As measured, ThTe2I2 (C2/m) has a volume of 39.44 Å³/atom (diffraction).
Task: estimate the r²SCAN+rVV10 result for ThTe2I2 (#12).
Answer: volume per atom 40.1 Å3/atom

Experiment gives Na2GeO3 (Cmc21) a volume of 13.78 Å³/atom (diffraction).
Task: estimate the r²SCAN result for sodium germanate (#36).
Answer: volume per atom 13.7 Å3/atom

Q: What does r²SCAN give for Ti3O3N2 (#8)?
A: The volume per atom is 11.4 Å3/atom.

Task: estimate the r²SCAN result for copper barium tin sulfide (#152).
Answer: volume per atom 23.1 Å3/atom

Q: What does r²SCAN give for BaSbF7 (#2)?
A: The volume per atom is 14.8 Å3/atom.

Task: estimate the r²SCAN result for Sc10RuAg3 (P63/mmc).
Answer: volume per atom 21.5 Å3/atom

Q: What does r²SCAN+U give for BaMnPO4F2 (#14)?
A: The volume per atom is 13.2 Å3/atom.

Q: What does r²SCAN give for WCa3N4 (#31)?
A: The volume per atom is 16.5 Å3/atom.

Task: estimate the r²SCAN result for MgZnO2 (Pna21).
Answer: volume per atom 11.8 Å3/atom

Q: What does r²SCAN+rVV10 give for Hf2Se3S3 (#6)?
A: The volume per atom is 22.4 Å3/atom.

Task: estimate the r²SCAN+U result for cobalt fluorosilicate (#148).
Answer: volume per atom 11.1 Å3/atom

Q: What does r²SCAN+U give for CrAg3F8 (#21)?
A: The volume per atom is 16.3 Å3/atom.

Q: What does r²SCAN+U give for MnO(SeO4) (C2/c)?
A: The volume per atom is 12.0 Å3/atom.

In experiments on Ca3Mn2O7 (Cmc21), the volume is 11.10 Å³/atom (298 K, diffraction).
Task: estimate the r²SCAN+U result for Ca3Mn2O7 (Cmc21).
Answer: volume per atom 11.1 Å3/atom

Experimentally, LiN3·H2O (P63/mcm) has a volume of 9.86 Å³/atom (diffraction).
Task: estimate the r²SCAN result for LiN3·H2O (#193).
Answer: volume per atom 9.5 Å3/atom

Q: What does r²SCAN give for Ba2As2O5 (P21/c)?
A: The volume per atom is 17.8 Å3/atom.

When USbSe (P4/nmm) is measured, the volume is 25.20 Å³/atom (diffraction).
Task: estimate the r²SCAN+rVV10 result for USbSe (#129).
Answer: volume per atom 25.9 Å3/atom

Q: What does r²SCAN+rVV10 give for Rb2Sc2InTe6 (C2/m)?
A: The volume per atom is 36.1 Å3/atom.

Task: estimate the r²SCAN result for LiLaC2O6 (#15).
Answer: volume per atom 11.3 Å3/atom

Experimentally, CuAs2O4 (P42/mbc) has a volume of 14.69 Å³/atom (diffraction).
Task: estimate the r²SCAN result for copper(II) metaarsenite (#135).
Answer: volume per atom 14.9 Å3/atom

Q: What does r²SCAN give for Pr2Sn2O7 (Fd-3m)?
A: The volume per atom is 13.8 Å3/atom.

Task: estimate the r²SCAN result for HfTi2Sb (Cmcm).
Answer: volume per atom 19.6 Å3/atom

Task: estimate the r²SCAN+rVV10 result for spinel Y2CdSe4 (Fd-3m).
Answer: volume per atom 28.5 Å3/atom

Task: estimate the r²SCAN result for Nd5As2O10Cl (#12).
Answer: volume per atom 16.0 Å3/atom